| formula | space group | functional | remark | result | expt. |
|---|---|---|---|---|---|
| Ca3Ni8Ag | Cm | r2SCAN | - | highest magnetic moment on any atom 0.49 Bohr magnetons; magnetic polarization J 0.17 T; absolute spin polarisation at the Fermi level 45 %; energetic preference for ferromagnetism over the lowest-lying alternative ordering 18 meV per magnetic atom | - |
| monoclinic Mn8O21Sr8 | P2/m | r2SCAN+U | - | highest magnetic moment on any atom 3.17 Bohr magnetons; magnetic polarization J 0.00 T; energetic preference for ferromagnetism over the lowest-lying alternative ordering -31 meV per magnetic atom | - |
| tetragonal MnO6SbSr2 | I4/m | r2SCAN+U | - | highest magnetic moment on any atom 3.34 Bohr magnetons; magnetic polarization J 0.37 T; energetic preference for ferromagnetism over the lowest-lying alternative ordering 8 meV per magnetic atom | - |
| TaV | Cmmm | r2SCAN+rVV10 | - | highest magnetic moment on any atom 1.17 Bohr magnetons; magnetic polarization J 0.00 T; absolute spin polarisation at the Fermi level 0.0 %; energetic preference for ferromagnetism over the lowest-lying alternative ordering -41 meV per magnetic atom | - |
| tetragonal gadolinium oxybromide | P4/nmm | r2SCAN+rVV10 | - | highest magnetic moment on any atom 6.85 Bohr magnetons; magnetic polarization J 0.00 T; energetic preference for ferromagnetism over the lowest-lying alternative ordering -5 meV per magnetic atom | - |
| orthorhombic chromium oxybromide | Pmmn | r2SCAN+rVV10 | the magnetic order is undecided | highest magnetic moment on any atom 2.44 Bohr magnetons; magnetic polarization J 0.67 T; energetic preference for ferromagnetism over the lowest-lying alternative ordering 0.0 meV per magnetic atom | - |
| hexagonal Co2IPrY | P-6m2 | PBEsol | 4f moments left out; the magnetic order is undecided | highest magnetic moment on any atom 0.31 Bohr magnetons; magnetic polarization J 0.00 T; absolute spin polarisation at the Fermi level 0.0 %; energetic preference for ferromagnetism over the lowest-lying alternative ordering -2 meV per magnetic atom | - |
| KSrFe4As4 | P4/mmm | r2SCAN | - | highest magnetic moment on any atom 2.90 Bohr magnetons; magnetic polarization J 0.00 T; absolute spin polarisation at the Fermi level 0.0 %; energetic preference for ferromagnetism over the lowest-lying alternative ordering -239 meV per magnetic atom | - |
| orthorhombic BrGdSe | Pmmn | r2SCAN+rVV10 | - | highest magnetic moment on any atom 6.98 Bohr magnetons; magnetic polarization J 0.00 T; energetic preference for ferromagnetism over the lowest-lying alternative ordering -4 meV per magnetic atom | - |
| tetragonal GePrTi | P4/nmm | r2SCAN | 4f moments left out | highest magnetic moment on any atom 0.76 Bohr magnetons; absolute spin polarisation at the Fermi level 10 % | - |
| hexagonal B6Ta2V | P6/mmm | r2SCAN | the magnetic order is undecided | highest magnetic moment on any atom 1.11 Bohr magnetons; magnetic polarization J 0.18 T; absolute spin polarisation at the Fermi level 21 %; energetic preference for ferromagnetism over the lowest-lying alternative ordering 3 meV per magnetic atom | - |
| cubic BMg2Ni6 | Fm-3m | r2SCAN | - | highest magnetic moment on any atom 0.12 Bohr magnetons; magnetic polarization J 0.07 T; absolute spin polarisation at the Fermi level 77 %; energetic preference for ferromagnetism over the lowest-lying alternative ordering 2.3 meV per magnetic atom | - |
| orthorhombic Be4HZr3 | Imm2 | r2SCAN | - | highest magnetic moment on any atom 0.06 Bohr magnetons; magnetic polarization J 0.05 T; absolute spin polarisation at the Fermi level 1 %; energetic preference for ferromagnetism over the lowest-lying alternative ordering 10.7 meV per magnetic atom | - |
| tetragonal AsCo2GeTh | I4mm | r2SCAN | the magnetic order is undecided | highest magnetic moment on any atom 1.02 Bohr magnetons; magnetic polarization J 0.25 T; absolute spin polarisation at the Fermi level 2 %; energetic preference for ferromagnetism over the lowest-lying alternative ordering 3 meV per magnetic atom | - |
| hexagonal CoSnU | P-62m | r2SCAN | - | highest magnetic moment on any atom 2.22 Bohr magnetons; magnetic polarization J 0.42 T; absolute spin polarisation at the Fermi level 60 % | saturation moment per atom 0.4033 μB |
| rhombohedral B2La3Ru7 | R-3m | r2SCAN | - | highest magnetic moment on any atom 0.35 Bohr magnetons; magnetic polarization J 0.15 T; absolute spin polarisation at the Fermi level 19 %; energetic preference for ferromagnetism over the lowest-lying alternative ordering 5 meV per magnetic atom | - |
| tetragonal Ge2Mn2Th | I4/mmm | r2SCAN | - | highest magnetic moment on any atom 3.60 Bohr magnetons; magnetic polarization J 0.00 T; absolute spin polarisation at the Fermi level 0.0 %; energetic preference for ferromagnetism over the lowest-lying alternative ordering -135 meV per magnetic atom | Ge2Mn2Th (phase not stated): ordered moment 1.8 μB (for Mn, 80 K, approximate, common to the compound series, neutron diffraction) |
| tetragonal Co2Ge2Th | I4/mmm | r2SCAN | - | highest magnetic moment on any atom 0.99 Bohr magnetons; magnetic polarization J 0.25 T; absolute spin polarisation at the Fermi level 7 %; energetic preference for ferromagnetism over the lowest-lying alternative ordering 8 meV per magnetic atom | - |
| monoclinic Al4Co2Ni3 | C2/m | r2SCAN | - | highest magnetic moment on any atom 2.08 Bohr magnetons; magnetic polarization J 0.38 T; absolute spin polarisation at the Fermi level 20 %; energetic preference for ferromagnetism over the lowest-lying alternative ordering 5 meV per magnetic atom | - |
| U2N2Te | P-3m1 | r2SCAN | - | highest magnetic moment on any atom 1.59 Bohr magnetons; magnetic polarization J 0.00 T; absolute spin polarisation at the Fermi level 0.0 %; energetic preference for ferromagnetism over the lowest-lying alternative ordering -10 meV per magnetic atom | - |
| monoclinic MnNi5 | P2/m | r2SCAN | - | highest magnetic moment on any atom 3.56 Bohr magnetons; magnetic polarization J 1.28 T; absolute spin polarisation at the Fermi level 62 %; energetic preference for ferromagnetism over the lowest-lying alternative ordering 12 meV per magnetic atom | - |
| cubic strontium manganite | Pm-3m | r2SCAN+U | - | highest magnetic moment on any atom 2.51 Bohr magnetons; magnetic polarization J 0.00 T; energetic preference for ferromagnetism over the lowest-lying alternative ordering -75 meV per magnetic atom | ordered moment 2.6 μB (for Mn, 77 K, neutron diffraction) |
| ZrFeAs | P-62m | r2SCAN | - | highest magnetic moment on any atom 2.32 Bohr magnetons; magnetic polarization J 0.00 T; absolute spin polarisation at the Fermi level 0.0 %; energetic preference for ferromagnetism over the lowest-lying alternative ordering -108 meV per magnetic atom | - |
| tetragonal CoGa5Hf | P4/nmm | r2SCAN | - | highest magnetic moment on any atom 1.01 Bohr magnetons; magnetic polarization J 0.08 T; absolute spin polarisation at the Fermi level 5 %; energetic preference for ferromagnetism over the lowest-lying alternative ordering 15 meV per magnetic atom | - |
| K3FeO4 | Fmm2 | r2SCAN+U | - | highest magnetic moment on any atom 2.33 Bohr magnetons; magnetic polarization J 0.00 T; energetic preference for ferromagnetism over the lowest-lying alternative ordering -6 meV per magnetic atom | - |
| tetragonal GdOSe | I4/mmm | r2SCAN | - | highest magnetic moment on any atom 6.85 Bohr magnetons; magnetic polarization J 0.00 T; energetic preference for ferromagnetism over the lowest-lying alternative ordering -4.3 meV per magnetic atom | - |
| Sc2Hf | Cmcm | r2SCAN | - | highest magnetic moment on any atom 0.19 Bohr magnetons; magnetic polarization J 0.10 T; absolute spin polarisation at the Fermi level 27 %; energetic preference for ferromagnetism over the lowest-lying alternative ordering 6 meV per magnetic atom | - |
| orthorhombic lanthanum monosilicide | Cmcm | r2SCAN | - | highest magnetic moment on any atom 0.16 Bohr magnetons; magnetic polarization J 0.00 T; absolute spin polarisation at the Fermi level 0.0 %; energetic preference for ferromagnetism over the lowest-lying alternative ordering -13.9 meV per magnetic atom | - |
| AcUO4 | P4/mmm | r2SCAN | the magnetic order is undecided | highest magnetic moment on any atom 0.99 Bohr magnetons; magnetic polarization J 0.13 T; absolute spin polarisation at the Fermi level 100 %; energetic preference for ferromagnetism over the lowest-lying alternative ordering 0.0 meV per magnetic atom | - |
| NiAs-type vanadium phosphide | P6_3/mmc | r2SCAN | - | highest magnetic moment on any atom 1.14 Bohr magnetons; magnetic polarization J 0.00 T; absolute spin polarisation at the Fermi level 0.0 %; energetic preference for ferromagnetism over the lowest-lying alternative ordering -61 meV per magnetic atom | - |
| tetragonal NpOSb | P4/nmm | r2SCAN | - | highest magnetic moment on any atom 3.27 Bohr magnetons; magnetic polarization J 0.00 T; absolute spin polarisation at the Fermi level 0.0 %; energetic preference for ferromagnetism over the lowest-lying alternative ordering -7 meV per magnetic atom | - |
| monoclinic AuCuO2 | C2/m | r2SCAN | the magnetic order is undecided | highest magnetic moment on any atom 0.19 Bohr magnetons; magnetic polarization J 0.07 T; absolute spin polarisation at the Fermi level 74 %; energetic preference for ferromagnetism over the lowest-lying alternative ordering 0.0 meV per magnetic atom | - |